Compound	Symmetry	System	Functional	Remark	Result	experiment
Ni₂ZrSi₂	I4/mmm	-	hybrid DFT (HSE06)	-	density of states within about 0.2 eV of the Fermi energy 0.344 states/eV per atom	-
Pt2Ni3Pb4	P3m1	-	DFT (PBEsol)	-	density of states within about 0.2 eV of the Fermi energy 0.526 states/eV per atom; G_VRH 40.83 GPa; Hill-averaged Young's modulus 109.8 GPa; C11 165.9 GPa; C12 100.8 GPa; C13 77.76 GPa	-
CO₂	Fm3̄m	at 4 GPa	BEEF-vdW	-	cell volume per atom 7.6 Å³ per atom	CO2 (Pa-3) at ambient pressure: volume 14.82 Å³/atom (150 K, diffraction)
Al₅InSbAs₅	P3m1	at 1 GPa	hybrid DFT (HSE06)	-	calculated E_gap 1.37 eV	-
YMnTiSn2	I-4m2	-	DFT (r2SCAN)	doubtful	magnetic moment 0.36 μB/atom	-
Mo₄ZrHfO₁₆	C2/m	-	DFT (PBEsol)	-	cell parameter a 14.71 angstrom; unit cell dimension b 5.966 angstrom; lattice parameter c 9.772 angstrom; density ρ 4.211 g/cm^3; ⟨dNN⟩ 1.793 angstrom; conventional unit cell angle β 123.2 deg	-
NiAuS₂	P6₃/mmc	-	DFT (r2SCAN)	-	density ρ 7.676 g/cm^3; ⟨dNN⟩ 2.288 angstrom; cell parameter a 3.388 angstrom; lattice parameter c 13.92 angstrom; shortest interatomic distance involving Au 2.298 angstrom	-
Al₂NiIr₂MnHf₂	P4̄m2	-	BLYP	doubtful: it includes the strain energy of another functional's geometry	heat of formation -0.78 eV atom⁻¹	-
Sb₂O₃	P2₁/m	at 8 GPa	r2SCAN+D4	-	calculated E_gap 2.46 eV	Sb2O3 (phase not stated) at ambient pressure: band gap 4.2 eV
ScYN₂	C2/m	-	DFT (r2SCAN)	doubtful	conduction-band effective mass 0.23 m_e	-
FeBaO₂H	P4/mmm	up-up-down magnetic order	DFT (PBEsol)	-	magnetic moment 0.20 μB/atom	-
Pb₃STe₂	Immm	+3% biaxial strain in (010), no Poisson relaxation	GLLB-SC	-	calculated E_gap 1.26 eV	-
VTiB₂	Pmc2₁	at 5 GPa	DFT (r2SCAN)	-	largest B–ligand distance in the first coordination shell 1.777 angstrom; (V − V0)/V0 -1.954 %	-
VMgO₃	Cmcm	-1% isotropic strain within the (010) plane	DFT (r2SCAN)	-	cell parameter a 5.195 angstrom; unit cell dimension b 10.20 angstrom; lattice parameter c 5.173 angstrom; density ρ 2.987 g/cm^3; ⟨dNN⟩ 1.824 angstrom; minimum first-shell coordination distance d_min of O 1.659 angstrom	-
Ga₃NbCr₄	I4/mmm	-	PET-OMat-S (machine-learned potential)	-	C44 92.76 GPa; Poisson's ratio (Voigt–Reuss–Hill average) 0.265; longitudinal sound velocity vl (polycrystalline) 5.731 km s⁻¹; transverse acoustic velocity vT in polycrystalline form 3.243 km s⁻¹; elastic-constant Debye temperature TD 441.9 K	-
Sn4S3Te	Amm2	+1.6% biaxial strain in the (100) plane	mBEEF	-	E(ε) − E(0) 2.339 meV/atom; average in-plane stress (tensile positive) 0.858 GPa	-